monoclinic NaBaAlH6 [P2_1/c, #14]
functional: HSE06
calculated VBM–CBM gap: 3.9 eV

tetragonal double perovskite Sr2GaSbO6
functional: r2SCAN+rVV10
calculated VBM–CBM gap: 2.3 eV
experimental value: band gap = 3.83 eV (B-site ordered tetragonal double perovskite, powder, 300 K, diffuse reflectance)

AlSiCN [P3m1]
functional: evGW0
calculated VBM–CBM gap: 5.0 eV

monoclinic ordered In0.75Al0.25N [Cm, #8]
functional: r2SCANh
calculated VBM–CBM gap: 1.4 eV

rhombohedral ordered Ba0.5Sr0.5O [R-3m, #166]
functional: r2SCAN
calculated VBM–CBM gap: 3.0 eV

cubic SrHfO3
functional: evGW0
calculated VBM–CBM gap: 6.3 eV
experimental value: band gap = 6.1 eV (cubic perovskite)

monoclinic ordered Mg0.8Zn0.2O [C2/m, #12]
functional: DD-RSH-CAM with spin-orbit coupling
calculated VBM–CBM gap: 7.4 eV

orthorhombic Y2Ni4Ga3 [Cmce, #64]
functional: r2SCAN
calculated VBM–CBM gap: 0.0 eV

tetragonal LaScSi [I4/mmm, #139]
functional: PBEsol
calculated VBM–CBM gap: 0.0 eV

monoclinic Tl16Hg7WTe16 [Cm, #8]
functional: HSE06
calculated VBM–CBM gap: 0.8 eV

Sr3MgZr4(AsO4)8 [Cm], no spin
functional: r2SCANh
calculated VBM–CBM gap: 4.8 eV

tetragonal In2SnTe [I-42d, #122]
functional: HSE06
calculated VBM–CBM gap: 0.3 eV

monoclinic BaTbAgS3 [C2/m, #12]
functional: DD-RSH-CAM
remark: 4f levels left out
calculated VBM–CBM gap: 2.3 eV

orthorhombic Li4GeS4 [Pnma, #62]
functional: r2SCAN+rVV10
calculated VBM–CBM gap: 2.9 eV
experimental value: band gap = 4.13 eV (orthorhombic)

monoclinic Ba2YBiO6 [C2/m, #12]
functional: HSE06
calculated VBM–CBM gap: 3.7 eV

monoclinic Cu2CdIn2Se5 [Cm, #8]
functional: HSE06
calculated VBM–CBM gap: 0.6 eV